CuAl2S3I (space group Cm) by DFT-PBEsol => volume 21.7 Å³/atom
BaLi4Sb2 (space group R-3m) by PET-MAD-S 1.6 (machine-learned potential) => volume 24.8 Å³/atom
CdP2 (space group Pna21), at 3 GPa by DFT-PBEsol => volume 21.8 Å³/atom [expt.: CdP2 (Pna21) at ambient pressure: volume = 23.07 Å³/atom (diffraction)]
In3GaBAs5 (space group R3m) by DFT-r2SCAN => volume 24.4 Å³/atom
Mo2Co (space group I4/mcm), -0.75% uniaxial strain along [110] by EAM (force field) => volume 14.3 Å³/atom
Cd2Be4Se3Te3 (space group P3m1), +0.8% isotropic strain within the (0001) plane by DFT-HSE06 => volume 23.7 Å³/atom
ordered PbSe0.6Te0.4 (space group C2/m), P = 1.5 GPa by vdW-DF-C09 => volume 30.1 Å³/atom
Hg3Zn3Se4Te2 (space group Cm), +0.8% isotropic strain within the (100) plane by DFT-HSE06 => volume 28.4 Å³/atom
Zr6In2N (space group P4/mmm), -0.5% uniaxial strain along [110] by PET-OMat-S (machine-learned potential) => volume 20.2 Å³/atom
Ba2ScBiO6 (space group Fm-3m) by TPSS => volume 14.9 Å³/atom
Rb2TiClBr5 (space group I4mm) by DFT-HSE06 => volume 33.3 Å³/atom
CaMn2P2 (space group I4/mmm), -0.5% isotropic strain within the (001) plane by DFT-PBEsol => volume 14.3 Å³/atom
W2VSnS8 (space group Imm2), -0.75% isotropic strain within the (010) plane by HSE06+D3(BJ) => volume 17.6 Å³/atom
fergusonite LuNbO4 (space group C2/c), +2% strain applied along the [010] axis by DFT-HSE06 => volume 12.0 Å³/atom
In5Al3P4Sb4 (space group R3m), +0.8% isotropic strain within the (0001) plane by PET-OMat-S+D3(BJ) (machine-learned potential) => volume 28.2 Å³/atom
CdHg2Zn2S5 (space group C2221) by DFT-PBEsol => volume 22.7 Å³/atom
ScTaRuIn (space group P4mm) by SCAN => volume 18.4 Å³/atom
Ga5Al2P4Sb3 (space group R3m), -2.4% biaxial strain in the (10-10) plane by DFT-r2SCAN => volume 23.2 Å³/atom
C2GeSi (space group R3m), at 4 GPa by rev-vdW-DF2 => volume 11.6 Å³/atom
Ir3Co (space group Imm2), parallel magnetic moments by DFT-r2SCAN (remark: doubtful) => volume 13.6 Å³/atom
NiPd2Fe (space group P4/mmm), +1% isotropic strain within the (001) plane by MACE-MPA-0 (machine-learned potential) => volume 13.7 Å³/atom
AlMo5 (space group Cmmm), -1.5% isotropic strain within the (010) plane by EAM (force field) => volume 15.7 Å³/atom
Ba2InBi5 (space group I4mm), -3.6% strain applied along the [110] axis by PET-OMat-S (machine-learned potential) => volume 34.7 Å³/atom
AlB2N2As (space group P3m1) by BLYP => volume 10.6 Å³/atom
Hf2PdSb3 (space group P-4m2) by PET-OMat-S (machine-learned potential) => volume 22.3 Å³/atom
Be2HgZnSeTe3 (space group Pmm2) by DFT-HSE06 => volume 25.5 Å³/atom
W2MoSe2Te4 (space group P3m1) by r2SCAN+rVV10 => volume 24.7 Å³/atom
MgIn2Se2Te2 (space group C2) by SCAN => volume 32.2 Å³/atom
V9Nb2 (space group C2/m), P = 9 GPa by DFT-PBEsol => volume 13.2 Å³/atom
Cr2SbTe6 (space group P-31m) by SevenNet-l3i5 (machine-learned potential) (remark: doubtful: it relaxed to a cell whose proportions differ from the given one's by over 8%) => volume 29.0 Å³/atom
ScSiNO2 (space group Imma) by DFT-PBEsol => volume 8.8 Å³/atom
CdZn2Se3 (space group P3m1) by MACE-MPA-0 (machine-learned potential) => volume 25.8 Å³/atom